Calculated properties

We ran r2SCAN on Sm3TaO7 [C2221] and found that its electric field gradient (EFG) Vzz at tantalum nuclei is 27.1 ×10²¹ V/m², its Ta quadrupolar asymmetry parameter ηQ is 0.14, its absolute value of the nuclear quadrupole coupling constant of tantalum is 2076 MHz and its highest Ta NQR frequency is 444 MHz. When GaIr₂Ni₅Si₂ [P4/mbm, #127] is calculated with r2SCAN, the atomic volume is 12 Å³/atom. When Rh₅MgY₂B₂ [P4/mbm, #127] is calculated with r2SCAN, the L* (CIELAB colour) is 76, the a* is 1, the CIELAB b* is 4 and the C* is 4. We ran r2SCAN on IrFeNpU [F4̄3m, #216] and found that its plasma frequency ωp is 1.74 eV, its vF,rms is 1.97 ×10⁵ m/s, its resistivity–mean free path product (ρλ) is 34.4 ×10⁻¹⁶ Ω m² and its charge-current spin polarization Pj is 86 %. We ran r²SCAN+rVV10 on VSe₂ [Fmm2, #42] and found that its atomic volume is 21 Å³/atom. We ran r2SCAN on CoFeTi₂ [Fm3̄m, #225] and found that its Bader volume averaged over Ti sites is 9.9 Å^3, its Bader volume averaged over Fe sites is 16.7 Å^3 and its Bader volume averaged over Co sites is 16.5 Å^3. When jalpaite (CuAg₃S₂) is calculated with HSE06, the calculated direct gap Eg^dir is 0.96 eV and the calculated band gap with SOC is 0.95 eV. Experimentally, it has a band gap of 1.05 eV (room-temperature tetragonal, powder, 300 K, diffuse reflectance). When PdCoLiO₄ [Imma, #74] is calculated with r²SCAN+U, the calculated direct gap Eg^dir is 1.71 eV. We ran r2SCAN on Ta3Ni20B6 [Fm-3m] and found that its R at λ = 450 nm is 50 %, its R at λ = 550 nm is 56 %, its R at λ = 633 nm is 60 % and its R at λ = 650 nm is 60 %. When Cs₅Se₃ [I4/m, #87] is calculated with r²SCAN+rVV10, the formation energy is -1.3 eV atom⁻¹. We ran r²SCAN+U on FeMnO₄ [P2/c, #13] and found that its electronic density of states at the Fermi level N(EF) is 0.23 per eV per atom. We ran r²SCAN+rVV10 on Y8PtTe4S3 [R-3m] and found that its avg. Bader charge (Y) is 1.71 e, its avg. Bader charge (Pt) is -2.67 e, its avg. Bader charge (Te) is -1.44 e and its avg. Bader charge (S) is -1.74 e. When CuLaBaTe₂S [Cmcm, #63] is calculated with r²SCAN+rVV10, the linear pressure coefficient of Eg is -61.7 meV/GPa, the calculated slope of Eg versus the natural logarithm of volume is 2.89 eV, the calculated direct-gap volume deformation potential aV is 1.18 eV and the bulk modulus B is 46.8 GPa. We ran r2SCAN on GaVMn₂ [P4/mmm, #123] and found that its plasma frequency ωp is 3.75 eV, its vF,rms is 4.94 ×10⁵ m/s, its resistivity–mean free path product (ρλ) is 19.2 ×10⁻¹⁶ Ω m², its minimum unscreened plasma frequency is 3.51 eV, its maximum Drude plasma frequency is 4.19 eV and its product of bulk resistivity and mean free path (ρ0λ) along the optimal axis is 15.5 ×10⁻¹⁶ Ω m². We ran r²SCAN+U+rVV10 on CrAlCl₆ [C2, #5] and found that its 3p orbital population per Al atom (occupied states) is 1.6, its 3d orbital population per Cr atom (occupied states) is 4.5, its occupied Cr 3d band center relative to the valence band maximum is -2.09 eV, its 3p orbital population per Cl atom (occupied states) is 5.4 and its occupied Cl 3p band center relative to the valence band maximum is -2.13 eV. When C₁₂H₁₂Br₂N₈ [C2/c, #15] is calculated with r²SCAN+rVV10, the atomic volume is 11 Å³/atom. When orthorhombic Ni₂BaP₄ is calculated with r2SCAN, the avg. Bader charge (Ba) is 1.38 e, the avg. Bader charge (Ni) is 0.03 e and the avg. Bader charge (P) is -0.36 e. We ran r2SCAN on Sn₄Ni₂Ca₃ [C2/m, #12] and found that its R at λ = 450 nm is 48 %, its R at λ = 550 nm is 43 %, its R at λ = 633 nm is 50 % and its R at λ = 650 nm is 49 %. When MgNa₂F₄ [Pbam, #55] is calculated with HSE06, the calculated VBM–CBM gap is 8.8 eV. When YbHCl [P4/nmm, #129] is calculated with r²SCAN shifted to the HSE06 gap with spin–orbit coupling, the ordinary refractive index at 589 nm is 2.69 and the c-axis refractive index at 589 nm is 2.35. When Bi₂NiMg₆ [P6̄2m, #189] is calculated with r2SCAN, the plasma frequency ωp is 4.14 eV, the vF,rms is 11.2 ×10⁵ m/s, the resistivity–mean free path product (ρλ) is 33.5 ×10⁻¹⁶ Ω m², the minimum unscreened plasma frequency is 1.03 eV, the maximum Drude plasma frequency is 7.03 eV and the product of bulk resistivity and mean free path (ρ0λ) along the optimal axis is 11.8 ×10⁻¹⁶ Ω m². We ran r²SCAN+rVV10 shifted to the HSE06 gap on LiY4BiS8 [R3m] and found that its ordinary refractive index at 589 nm is 2.53 and its c-axis refractive index at 589 nm is 2.56. When Ga₂Ag₆La [P4/mmm, #123] is calculated with r2SCAN, the L* (CIELAB colour) is 86, the a* is 0.00, the CIELAB b* is 3 and the C* is 3. When BiPbLiCl₆ [P3̄1c, #163] is calculated with r²SCAN+rVV10, the formation energy is -1.5 eV atom⁻¹.